First-principles data

HfTaPdSb$_{3}$ (No. 24) by PET-MAD-S 1.6 (machine-learned potential) -> atomic volume 21 Å³/atom
NiAs-type ScTe (P63/mmc) by r²SCAN -> atomic volume 26 Å³/atom
YZnSn2 (P4/nmm), -1% biaxial strain in the (001) plane by MACE-MPA-0 (machine-learned potential) -> atomic volume 23 Å³/atom
TaN (No. 194) by MACE-MPA-0 (machine-learned potential) -> atomic volume 11 Å³/atom; vs expt.: volume = 9.89 Å³/atom (diffraction)
monoclinic Cu2Ba2STeSe (Cm), -1% biaxial strain in the (001) plane by HSE06 -> atomic volume 26 Å³/atom
Pb$_{3}$CdS$_{2}$Se$_{2}$ (No. 160) by SG4 -> atomic volume 25 Å³/atom
K6Ag2IBr3 (C2) by r2SCAN+D4 -> atomic volume 39 Å³/atom
Zn$_{3}$HgSe$_{2}$STe (No. 6) by GGA-PBEsol -> atomic volume 24 Å³/atom
SiSn (No. 187), under biaxial strain of +0.8% in the (0001) plane by B3PW91 -> atomic volume 28 Å³/atom
WNi$_{3}$ (No. 139), at p = 5 GPa by WC -> atomic volume 11 Å³/atom
Ru$_{2}$PtNi (No. 65), under biaxial strain of +1.6% in the (100) plane by AM05 -> atomic volume 13 Å³/atom
chalcopyrite MgSiAs$_{2}$, under biaxial strain of -3% in the (001) plane by LDA -> atomic volume 22 Å³/atom
NaLiMgSe$_{2}$ (No. 119) by MACE-MPA-0+D3(BJ) (machine-learned potential) -> atomic volume 22 Å³/atom
LaAg$_{2}$GeSi (No. 107) by r2SCAN-L -> atomic volume 21 Å³/atom
CsKTl$_{2}$Pb$_{2}$ (No. 99) by r²SCAN -> atomic volume 40 Å³/atom
KNaLiVS$_{4}$ (No. 82) by LDA -> atomic volume 22 Å³/atom
Sc$_{2}$ZnSnN$_{4}$ (No. 6) by GGA-PBEsol -> atomic volume 14 Å³/atom
α-CdSO4, at 8 GPa by SCAN+rVV10 -> atomic volume 11 Å³/atom; vs expt.: CdSO4 (Pmn21) at ambient pressure: volume = 12.12 Å³/atom (diffraction)
Ta2Mo3 (I4/mmm) by EAM (force field) -> atomic volume 16 Å³/atom
CaCu2O4 (I41/a) by GGA-PBEsol -> atomic volume 11 Å³/atom
BaMg$_{2}$O$_{3}$ (No. 71), under biaxial strain of +0.8% in the (100) plane by PET-OMat-S (machine-learned potential) -> atomic volume 14 Å³/atom
Ta$_{2}$CrMn (No. 123) by SevenNet-0 (machine-learned potential) -> atomic volume 15 Å³/atom
Pd$_{2}$Ag$_{2}$Zn (No. 139) by GGA-PBEsol -> atomic volume 15 Å³/atom
NbMo$_{2}$Si$_{6}$ (No. 21) by GGA-PBEsol -> atomic volume 14 Å³/atom
Cd$_{2}$Zn$_{3}$S$_{3}$Se$_{2}$ (No. 160) by r²SCAN -> atomic volume 23 Å³/atom
Ga$_{2}$S$_{2}$Te (No. 109), under biaxial strain of -0.75% in the (110) plane by MACE-MPA-0 (machine-learned potential) -> atomic volume 27 Å³/atom
FeB (No. 187), under biaxial strain of +2.25% in the (11$\bar{2}$0) plane by HSE06 -> atomic volume 8 Å³/atom; vs expt.: unstrained FeB (Pnma): volume = 8.23 Å³/atom (300 K, diffraction)
Ba$_{3}$SrCa$_{4}$Sb$_{4}$ (No. 38) by r²SCAN -> atomic volume 37 Å³/atom
Ca2C3 (C2/m) by GGA-PBEsol -> atomic volume 14 Å³/atom
LaCuTe (P-6m2) by GGA-PBEsol -> atomic volume 24 Å³/atom
InGa$_{3}$AlAs$_{5}$ (No. 160) by r²SCAN -> atomic volume 24 Å³/atom
rock-salt GaAs (Fm-3m) by GGA-PBEsol -> atomic volume 19 Å³/atom; vs expt.: GaAs (F-43m): volume = 22.59 Å³/atom (diffraction)